HSE06 predicts that vanadium-site niobium in orthorhombic CaV2O5 (space group No. 59) (doped with 12.5% niobium) (remark: not the ground state; doubtful) has a computed maximum bandgap in the neighbourhood of the Fermi energy of 2.613 eV.

HSE06 predicts that nitrogen-site carbon in cubic RbVN2 (space group No. 227) (1/16 substitution) has a computed maximum bandgap in the neighbourhood of the Fermi energy of 0.809 eV and a computed HOMO-LUMO gap of 0.000 eV.

HSE06 predicts that bismuth-site tin in rhombohedral Sr2LuBiO6 (space group No. 148) (1/4 substitution) has a computed maximum bandgap in the neighbourhood of the Fermi energy of 3.190 eV, a computed HOMO-LUMO gap of 0.000 eV, a total spin moment per cell of 1 μ_B and a maximum site-projected spin moment of 0.115 μ_B.

LDA predicts that tellurium-site iodine in 2H-tungsten ditelluride (1/16 substitution) has a computed maximum bandgap in the neighbourhood of the Fermi energy of 0.476 eV and a computed HOMO-LUMO gap of 0.000 eV. Experimentally, WTe2 (Pmn21) has a band gap of 0.07 eV (nanostructure, 1 layer, micro-focus laser ARPES at 30-40 K).

MS2 predicts that a neutral Al interstitial in In2AlP3 (space group C222) (24-atom cell) has a computed maximum bandgap in the neighbourhood of the Fermi energy of 0.493 eV and a computed HOMO-LUMO gap of 0.000 eV.

RS-DDH predicts that monoclinic In5Ga3TeSe7 (space group No. 6) has a computed maximum bandgap in the neighbourhood of the Fermi energy of 1.260 eV and a computed HOMO-LUMO gap of 1.260 eV.

r²SCAN gives potassium-site strontium (site 1 of 2) in rhombohedral K4Ta3NbO12 (space group No. 166) (1/8 substitution) a computed maximum bandgap in the neighbourhood of the Fermi energy of 2.586 eV and a computed HOMO-LUMO gap of 0.000 eV.

sX-LDA gives tungsten-site selenium in α-tungsten trioxide (space group No. 129) (1/8 substitution) a computed maximum bandgap in the neighbourhood of the Fermi energy of 2.287 eV and a computed HOMO-LUMO gap of 2.287 eV. In experiments on undoped WO3 (P21/c), the band gap is 2.6 eV (bulk).

HSE06 gives neutral rubidium on the cesium site in orthorhombic CsRb2MgBr5 (space group No. 71) (36 atoms/cell) a computed maximum bandgap in the neighbourhood of the Fermi energy of 4.905 eV and a computed HOMO-LUMO gap of 4.905 eV.

r²SCAN gives cadmium-site bismuth in rhombohedral CdHg2Zn2S5 (space group No. 160) (1/4 substitution) a computed maximum bandgap in the neighbourhood of the Fermi energy of 0.588 eV and a computed HOMO-LUMO gap of 0.000 eV.

B1WC gives a neutral Sn-on-Ge antisite (next to 1 Si and 3 Sn) in Sn3GeSi2 (space group Cm) (36-atom cell) a computed maximum bandgap in the neighbourhood of the Fermi energy of 0.909 eV and a computed HOMO-LUMO gap of 0.909 eV.

PBEsol+D3(BJ) gives Cd4Hg3SeTe6 (space group P1) a computed maximum bandgap in the neighbourhood of the Fermi energy of 0.202 eV and a computed HOMO-LUMO gap of 0.202 eV.

HSE06 gives a neutral Ca vacancy in Ca2NH (space group Fd-3m) (32-atom cell) a computed maximum bandgap in the neighbourhood of the Fermi energy of 0.803 eV, a computed HOMO-LUMO gap of 0.723 eV, a total spin moment per cell of 2 μ_B and a maximum site-projected spin moment of 0.440 μ_B.

HSE12s gives As substituting for N in NiCN2 (space group Cmcm) (1 in 16) (remark: doubtful) a computed maximum bandgap in the neighbourhood of the Fermi energy of 2.196 eV.

r²SCAN predicts that a neutral germanium monovacancy in trigonal Sr3Ga3Ge2TaO14 (space group No. 150) (46 atoms/cell) has a computed maximum bandgap in the neighbourhood of the Fermi energy of 1.147 eV and a computed HOMO-LUMO gap of 0.000 eV.

r2SCAN+rVV10 gives bismuth-site phosphorus in rhombohedral bismuth ferrite (1/8 substitution) a computed maximum bandgap in the neighbourhood of the Fermi energy of 1.783 eV and a computed HOMO-LUMO gap of 1.783 eV.

LDA gives copper-site zinc in orthorhombic SrLaCuTe3 (space group No. 63) (1/6 substitution) a computed maximum bandgap in the neighbourhood of the Fermi energy of 0.843 eV and a computed HOMO-LUMO gap of 0.000 eV.

CAM-B3LYP+SOC predicts that neutral tellurium on the germanium site in tetragonal Ba2GeTe2F2 (space group No. 115) (28 atoms/cell) has a computed maximum bandgap in the neighbourhood of the Fermi energy of 3.025 eV and a computed HOMO-LUMO gap of 3.025 eV.

HSE06 predicts that monoclinic K2TiBr4I2 (space group No. 12) has a computed maximum bandgap in the neighbourhood of the Fermi energy of 2.439 eV and a computed HOMO-LUMO gap of 2.439 eV.

HSE06 gives a neutral aluminum monovacancy (site 2 of 3) in monoclinic GaAl3N4 (space group No. 9) (32 atoms/cell) (remark: doubtful: the moment doesn't fit the electron count, so bands are partly filled on this k-mesh) a computed maximum bandgap in the neighbourhood of the Fermi energy of 1.624 eV, a computed HOMO-LUMO gap of 0.000 eV, a total spin moment per cell of 1.5 μ_B and a maximum site-projected spin moment of 0.610 μ_B. Experimentally, Al0.75Ga0.25N (alloy, wurtzite, P63mc) has a band gap of 5.25 eV (film, 300 K, deep-UV photoluminescence).

HSE06 predicts that germanium-site arsenic (next to 4 Pt) in orthorhombic Ti4Pt3NiGe4 (space group No. 38) (1/8 substitution) has a computed maximum bandgap in the neighbourhood of the Fermi energy of 0.914 eV and a computed HOMO-LUMO gap of 0.000 eV.

HSE06 predicts that Te substituting for S in wurtzite ZnS (space group P63mc) (25% Te) has a computed maximum bandgap in the neighbourhood of the Fermi energy of 1.192 eV and a computed HOMO-LUMO gap of 1.192 eV. Measurements on undoped ZnS (2H, P63mc) find a band gap of 3.91 eV (2 K, gap at Gamma).

DD-RSH-CAM gives monoclinic nickel metasilicate (space group No. 15) a computed maximum bandgap in the neighbourhood of the Fermi energy of 6.912 eV, a computed HOMO-LUMO gap of 6.912 eV and a maximum site-projected spin moment of 1.861 μ_B.

r2SCANh gives oxygen-site nitrogen (next to 2 Ge and 1 Ti) in orthorhombic HfTiGe2O8 (space group No. 47) (1/32 substitution) a computed maximum bandgap in the neighbourhood of the Fermi energy of 2.749 eV, a computed HOMO-LUMO gap of 2.749 eV, a total spin moment per cell of 1 μ_B and a maximum site-projected spin moment of 0.762 μ_B.

HSE06 predicts that a neutral arsenic monovacancy (site 1 of 6) in orthorhombic In5Al2PAs6 (space group No. 44) (28 atoms/cell) has a computed maximum bandgap in the neighbourhood of the Fermi energy of 0.544 eV and a computed HOMO-LUMO gap of 0.000 eV.

HSE06 predicts that Si substituting for Ag in delafossite AgInO2 (space group R-3m) (1 in 7) has a computed maximum bandgap in the neighbourhood of the Fermi energy of 0.896 eV and a computed HOMO-LUMO gap of 0.000 eV. Measurements on undoped AgInO2 (R-3m) find an optical gap of 1.9 eV (optical onset).

HSE06 predicts that In2Ga2BAs5 (space group Cm) has a computed maximum bandgap in the neighbourhood of the Fermi energy of 0.835 eV and a computed HOMO-LUMO gap of 0.835 eV.

HSE06 gives oxygen-site carbon (4-fold site) in high-pressure clinoenstatite (magnesium metasilicate) (space group No. 15) (1/24 substitution) a computed maximum bandgap in the neighbourhood of the Fermi energy of 3.563 eV, a computed HOMO-LUMO gap of 3.563 eV, a total spin moment per cell of 2 μ_B and a maximum site-projected spin moment of 0.964 μ_B. In the lab, undoped MgSiO3 (enstatite, Pbca) shows a band gap of 8.8 eV (300 K, normal-incidence specular reflectance).

HSE06 predicts that rhombohedral WMoSe4 (space group No. 160) has a computed maximum bandgap in the neighbourhood of the Fermi energy of 1.425 eV and a computed HOMO-LUMO gap of 1.425 eV. When Mo0.5W0.5Se2 (monolayer, P63/mmc) is measured, the optical gap is 1.57 eV (monolayer, 300 K, photoluminescence).

r2SCANh predicts that a neutral selenium monovacancy (site 3 of 3) in rhombohedral Cd5HgSSe5 (space group No. 146) (24 atoms/cell) has a computed maximum bandgap in the neighbourhood of the Fermi energy of 1.389 eV and a computed HOMO-LUMO gap of 1.389 eV.

HSE06 predicts that antimony-site selenium (site 1 of 4) in monoclinic Al6NAsSb4 (space group No. 5) (1/16 substitution) has a computed maximum bandgap in the neighbourhood of the Fermi energy of 0.337 eV and a computed HOMO-LUMO gap of 0.000 eV.

N12 gives aluminum-site boron (site 2 of 2) in trigonal Sc2InAl3N6 (space group No. 164) (1/12 substitution) a computed maximum bandgap in the neighbourhood of the Fermi energy of 0.462 eV and a computed HOMO-LUMO gap of 0.462 eV.